PBEsol gives monoclinic Hf-Au-Zn compound Hf$_{4}$AuZn in #12 a lattice parameter a of 11.80 Å, a lattice parameter b of 3.214 Å, a c lattice constant of 6.387 Å, a theoretical density of 13.91 g/cm3, a mean nearest-neighbour distance of 2.899 Å and a conventional unit-cell parameter β of 105.7 degrees.
LDA predicts that Cu at the Ni position ($\mathrm{Cu_{Ni}}$) in orthorhombic manganese nickel fluoride (MnNiF$_{4}$) in #65 (1 in 4) (remark: doubtful: it includes the strain energy of another functional's geometry) has a substitutional energy of 0.10 eV.
r2SCAN gives a slab cut parallel to the (11-20) plane of ordered Cs$_{0.5}$K$_{0.5}$Br (about 7 Å thick) an E$_{vac}$ − E$_{CBM}$ of 1.08 eV.
PBE gives the (001) face of orthorhombic Zn-Bi compound ZnBi in #61 (4.1 Å film) a computed minimum direct energy gap of 1.100 eV.
LDA gives the (010) surface of HfSiO4 in Cmmm (9.8 Å film) an E$_{vac}$ − E$_{CBM}$ of 6.24 eV.
PBE+D3(BJ) predicts that Be2BrCl3 in Cm has an arithmetic mean of the Voigt and Reuss shear moduli of 6.69 GPa, a VRH-averaged elastic modulus E of 16.67 GPa, a frequency of the highest optical mode at Γ in the computed cell of 668.0 cm^-1, a ΔH$_{mix}$ relative to BeCl$_{2}$ (Ibam) and BeBr$_{2}$ (Ibam) of 2.191 meV atom⁻¹ and a Poisson's ratio (Voigt–Reuss–Hill average) of 0.246.
PBE predicts that W at the Hf position ($\mathrm{W_{Hf}}$) in tetragonal ordered Hf$_{0.5}$Zr$_{0.5}$N in #123 (1 in 8) has a DOS within ~0.4 eV of E$_{F}$ of 0.311 states/eV per atom.
HSE06 gives orthorhombic ordered W$_{0.5}$Mo$_{0.5}$S$_{2}$ in #51 a computed band-gap energy of 1.33 eV. As measured, W0.5Mo0.5S2 (alloy, P63/mmc) has a band gap of 1.4 eV (photoluminescence at ambient conditions).
PBEsol gives tetragonal Ag$_{3}$Br$_{2}$I in #139 a direction-averaged hole mass m$_{h}$ (harmonic mean) of 0.377 m₀, an arithmetic mean of the Voigt and Reuss shear moduli of 11.98 GPa, a VRH-averaged elastic modulus E of 33.29 GPa, an elastic tensor component C$_{11}$ of 63.58 GPa and an elastic tensor component C$_{12}$ of 46.08 GPa.
PBEsol gives Na2AgAl3O6 in C2/m (remark: doubtful: the cell and its end members may not have kept one structure) a ΔH$_{mix}$ relative to NaAlO$_{2}$ (R-3m) and AgAlO$_{2}$ (R-3m) of 30.02 meV atom⁻¹.
PET-OMAD-S (machine-learned potential) gives the (11-20) face of rhombohedral gallium aluminum oxide (GaAlO$_{3}$) in #161 (7.3 Å film) a surface formation energy of 1.72 J/m2.
LDA predicts that a sheet of β-PbO in Pbcm (3 layers) has an ionization energy of 5.05 eV.